Task: estimate the DFT-LDA result for monoclinic Be$_8$K$_5$Rb$_3$O$_{12}$ (space group Pm, #6) (compare: mixture).
Answer: LDA equilibrium volume 14.02 A^3/atom and E$_{form}$ calculated within the LDA -2.372 eV atom⁻¹

Q: What does DFT-LDA give for cubic SnCuPd$_2$ (space group Fm-3m, #225) (compare: mixture)?
A: The LDA equilibrium volume is 14.67 A^3/atom and the E$_{form}$ calculated within the LDA is -0.406 eV atom⁻¹.

Q: What does DFT-LDA give for orthorhombic CrOCl (space group Pmmn, #59) (compare: mixture)?
A: The LDA equilibrium volume is 14.81 A^3/atom, the E$_{form}$ calculated within the LDA is -1.715 eV atom⁻¹ and the highest LDA on-site magnetic moment is 2.33 μ_B.
In the lab, it shows a formation enthalpy of -139 kcal/mol.

Q: What does DFT-LDA give for alpha-Pt$_2$Si (compare: elements)?
A: The LDA equilibrium volume is 15.01 A^3/atom and the E$_{form}$ calculated within the LDA is -0.756 eV atom⁻¹.
Experiment gives Pt2Si (I4/mmm) a volume of 15.49 Å³/atom (diffraction) and a formation enthalpy of -213 kJ/mol (298 K).

Task: estimate the DFT-LDA result for LaPrN2 (space group P3m1) (compare: mixture) (remark: 4f levels left out).
Answer: LDA equilibrium volume 20.31 A^3/atom and E$_{form}$ calculated within the LDA -1.453 eV atom⁻¹

Task: estimate the DFT-LDA result for L12 ZrPt3 (space group Pm-3m) (compare: structure).
Answer: LDA equilibrium volume 15.66 A^3/atom and E$_{form}$ calculated within the LDA -1.074 eV atom⁻¹
Measurements on it find a volume of 15.88 Å³/atom (diffraction). Measurements on ZrPt3 (P63/mmc) find a formation enthalpy of -552 kJ/mol (298 K).

Task: estimate the DFT-LDA result for cubic Fe$_2$CaO$_4$ (space group Fd-3m, #227) (compare: mixture).
Answer: LDA equilibrium volume 9.61 A^3/atom, E$_{form}$ calculated within the LDA -1.952 eV atom⁻¹ and highest LDA on-site magnetic moment 0.99 μ_B
In the lab, Fe2CaO4 (Pnma) shows a formation enthalpy of -363.37 kcal/mol (298 K).

Task: estimate the DFT-LDA result for hexagonal IrHfSi (space group P-62m, #189) (compare: structure).
Answer: LDA equilibrium volume 15.14 A^3/atom and E$_{form}$ calculated within the LDA -1.103 eV atom⁻¹

Task: estimate the DFT-LDA result for delafossite FeCuO$_2$ (space group R-3m, #166) (compare: mixture).
Answer: LDA equilibrium volume 9.29 A^3/atom, E$_{form}$ calculated within the LDA -1.171 eV atom⁻¹ and highest LDA on-site magnetic moment 0.90 μ_B
Experiment gives it a volume of 11.41 Å³/atom (diffraction) and a formation enthalpy of -512.9 kJ/mol (298 K, Kubaschewski's thermochemical tables).

Task: estimate the DFT-LDA result for LuAlO3 (space group R-3) (compare: mixture).
Answer: LDA equilibrium volume 10.82 A^3/atom and E$_{form}$ calculated within the LDA -3.649 eV atom⁻¹

Q: What does DFT-LDA give for monoclinic LiNaB$_2$O$_4$ (space group P2$_1$/c, #14) (compare: mixture)?
A: The LDA equilibrium volume is 9.23 A^3/atom and the E$_{form}$ calculated within the LDA is -2.559 eV atom⁻¹.

Q: What does DFT-LDA give for TlSe-type GaInTe$_2$ (compare: elements)?
A: The LDA equilibrium volume is 27.48 A^3/atom and the E$_{form}$ calculated within the LDA is -0.254 eV atom⁻¹.

Task: estimate the DFT-LDA result for KGe3NbO9 (space group P-6c2) (compare: mixture).
Answer: LDA equilibrium volume 14.84 A^3/atom and E$_{form}$ calculated within the LDA -2.241 eV atom⁻¹

Task: estimate the DFT-LDA result for Na2ZnCo2O5 (space group C2/m) (compare: mixture).
Answer: LDA equilibrium volume 9.00 A^3/atom and E$_{form}$ calculated within the LDA -1.588 eV atom⁻¹

Q: What does DFT-LDA give for monoclinic AuAcN (space group C2/m, #12) (compare: mixture)?
A: The LDA equilibrium volume is 20.96 A^3/atom and the E$_{form}$ calculated within the LDA is -0.868 eV atom⁻¹.

Task: estimate the DFT-LDA result for MgBe2H6 (space group Ibam) (compare: mixture).
Answer: LDA equilibrium volume 8.48 A^3/atom and E$_{form}$ calculated within the LDA -0.169 eV atom⁻¹